1. AlFe8Ta3 (P3m1): DFT-r2SCAN site-projected magnetic moment of Al -0.10 Bohr magnetons
2. EuMnC2O6 (R-3): r2SCAN+U site-projected magnetic moment of Eu 6.78 Bohr magnetons, site-projected magnetic moment of Mn -4.29 Bohr magnetons
3. In2RhSc6 (P-62m): DFT-r2SCAN site-projected magnetic moment of Rh 0.08 Bohr magnetons, site-projected magnetic moment of In -0.06 Bohr magnetons
4. FeCuZn4 (Cmmm): DFT-r2SCAN site-projected magnetic moment of Fe 2.61 Bohr magnetons
5. PuLiNaCl5 (C2/c): r2SCAN+U site-projected magnetic moment of Pu 4.72 Bohr magnetons
6. PuMn2Na3Se6 (C2/m): DFT-r2SCAN site-projected magnetic moment of Mn 4.18 Bohr magnetons, site-projected magnetic moment of Pu 4.40 Bohr magnetons
7. TiFePd6 (P4/mmm): DFT-r2SCAN site-projected magnetic moment of Ti 0.06 Bohr magnetons, site-projected magnetic moment of Fe 3.64 Bohr magnetons
8. Pu2GaKCl8 (P2/m): r2SCAN+rVV10 site-projected magnetic moment of Pu 4.79 Bohr magnetons
9. PuI2F4 (P-1): r2SCAN+rVV10 site-projected magnetic moment of Pu 3.85 Bohr magnetons
10. PuCoNiO6 (P-31c): r2SCAN+U site-projected magnetic moment of Ni 1.68 Bohr magnetons, site-projected magnetic moment of Co 0.05 Bohr magnetons, site-projected magnetic moment of Pu 1.27 Bohr magnetons, site-projected magnetic moment of O -0.05 Bohr magnetons
11. MnGe (P6_3/mmc): DFT-r2SCAN site-projected magnetic moment of Mn 3.32 Bohr magnetons, site-projected magnetic moment of Ge -0.23 Bohr magnetons; vs experiment: MnGe (P213): ordered moment = 1.81 μB (for Mn, in a model of a helix of constant moment, at 1.8 K, by neutron diffraction, on a powder)
12. Cs3AcU2Se6 (C2/m): r2SCAN+rVV10 site-projected magnetic moment of U 2.71 Bohr magnetons
13. EuPu2H8 (Immm): DFT-r2SCAN site-projected magnetic moment of Eu 6.51 Bohr magnetons, site-projected magnetic moment of Pu 4.31 Bohr magnetons
14. PbCdEu (P6_3mc): DFT-r2SCAN site-projected magnetic moment of Eu 6.91 Bohr magnetons, site-projected magnetic moment of Pb -0.04 Bohr magnetons
15. Pu2Rb5F12 (C2/m): DFT-r2SCAN site-projected magnetic moment of Pu 3.99 Bohr magnetons
16. K2LiPuCl6 (P21/c): r2SCAN+rVV10 site-projected magnetic moment of Pu 4.70 Bohr magnetons
17. ordered V3W0.75Mo0.25 (P4/mmm): DFT-r2SCAN site-projected magnetic moment of Mo -0.04 Bohr magnetons
18. Pu2AcK3S6 (C2/m): r2SCAN+rVV10 site-projected magnetic moment of Pu 4.75 Bohr magnetons
19. PuAgO3 (Pnma): DFT-r2SCAN site-projected magnetic moment of Pu 2.78 Bohr magnetons
20. Zn2Sc6CN (Fm-3m): DFT-r2SCAN site-projected magnetic moment of Sc 0.06 Bohr magnetons, site-projected magnetic moment of Zn 0.07 Bohr magnetons
21. TiCuF6 (I4/mmm): DFT-r2SCAN site-projected magnetic moment of Cu 0.81 Bohr magnetons
22. Y3RuSn3 (C2/m): DFT-r2SCAN site-projected magnetic moment of Ru 0.04 Bohr magnetons
23. EuLiK2I6 (Fm-3m): r2SCAN+rVV10 site-projected magnetic moment of Eu 6.45 Bohr magnetons, site-projected magnetic moment of I -0.06 Bohr magnetons
24. Cr(SH)S (Pnma): DFT-r2SCAN site-projected magnetic moment of Cr 2.77 Bohr magnetons